{"formula": "Ti3Ru4Ni2Al3", "sg": "P-3m1", "case": "P-3m1 order with 33% unlike pairs", "xc": "WC", "calculated VBM–CBM gap [eV]": 0.00}
{"formula": "Ti2NbCu6Al3", "sg": "No. 123", "xc": "DFT-HSE06", "calculated VBM–CBM gap [eV]": 0.00}
{"formula": "ordered HgS0.25Te0.75", "sg": "No. 215", "case": "(001)-plane biaxial strain: +0.75%", "xc": "DFT-PBEsol", "calculated VBM–CBM gap [eV]": 0.00}
{"formula": "SbBPAs", "sg": "R3m", "xc": "r2SCAN-L", "calculated VBM–CBM gap [eV]": 0.00}
{"formula": "VFeGa", "sg": "No. 107", "xc": "HSEsol", "calculated VBM–CBM gap [eV]": 0.00}
{"formula": "ordered OsSbTe0.5S0.5", "sg": "No. 2", "xc": "HSEsol", "calculated VBM–CBM gap [eV]": 1.24}
{"formula": "NaFeO3", "sg": "No. 148", "xc": "HSE12", "calculated VBM–CBM gap [eV]": 2.76}
{"formula": "VFe2C", "sg": "No. 33", "case": "uniaxial strain ∥ [100]: -1.5%", "xc": "DFT-r2SCAN", "remark": "doubtful", "calculated VBM–CBM gap [eV]": 0.00}
{"formula": "Li2AgF3", "sg": "No. 164", "case": "at p = 1.5 GPa", "xc": "DFT-PBEsol", "calculated VBM–CBM gap [eV]": 2.07}
{"formula": "α-Si3N4", "xc": "DFT-PBEsol", "calculated VBM–CBM gap [eV]": 4.54, "experiment": "optical gap = 5.6 eV (powder, diffuse reflectance edge)"}
{"formula": "α-PbO2-type SnO2", "sg": "Pbcn", "case": "+2.4% uniaxial strain along [001]", "xc": "vdW-DF-C09", "calculated VBM–CBM gap [eV]": 0.96, "experiment": "SnO2 (Pbcn): band gap = 3.74 eV (film, optical transmission)"}
{"formula": "CoAs2O6", "sg": "No. 162", "xc": "r2SCAN+SOC", "calculated VBM–CBM gap [eV]": 1.71}
{"formula": "Cu4AlGa2BS8", "sg": "C2", "case": "-1.5% biaxial strain in the (001) plane", "xc": "PBE0", "calculated VBM–CBM gap [eV]": 3.52}
{"formula": "C6FI2N3O6", "sg": "No. 5", "xc": "rVV10", "calculated VBM–CBM gap [eV]": 1.64}
{"formula": "BaPdS2", "sg": "No. 63", "case": "(001)-plane biaxial strain: -3%", "xc": "DFT-r2SCAN", "calculated VBM–CBM gap [eV]": 0.67}
{"formula": "orthorhombic ZnSiN2", "sg": "Pna21", "xc": "mBJ", "calculated VBM–CBM gap [eV]": 4.41}
{"formula": "Al2PAs", "sg": "P-3m1", "xc": "HSE12s", "calculated VBM–CBM gap [eV]": 0.00}
{"formula": "CH4N2Se", "sg": "No. 113", "case": "(001)-plane biaxial strain: +2%", "xc": "DFT (LDA)", "calculated VBM–CBM gap [eV]": 3.20}
{"formula": "Nb2Co7", "sg": "No. 12", "case": "(100)-plane biaxial strain: -0.8%", "xc": "PBEsol+DMFT", "calculated VBM–CBM gap [eV]": 0.00}
{"formula": "beta-Li3PO4", "xc": "DFT-HSE06", "calculated VBM–CBM gap [eV]": 7.84, "experiment": "Li3PO4 (γ, Pnma): band gap = 8.0 eV (single crystal)"}
{"formula": "C4H4BI3N2", "sg": "P-1", "xc": "HSE06+D3(BJ)", "calculated VBM–CBM gap [eV]": 2.50}
{"formula": "β-ZrSi", "case": "+2.25% [100] uniaxial strain, lateral dimensions fixed", "xc": "HISS", "calculated VBM–CBM gap [eV]": 0.00, "experiment": "unstrained ZrSi (phase not stated): band gap = 0 eV (metallic, no gap)"}
{"formula": "InAlPBi", "sg": "No. 156", "case": "in the unit cell of InAlPSb", "xc": "rSCAN", "calculated VBM–CBM gap [eV]": 0.00}
{"formula": "Mn2SbBi", "sg": "No. 166", "case": "in the unit cell of Sc2SbBi", "xc": "DFT-r2SCAN", "calculated VBM–CBM gap [eV]": 0.00}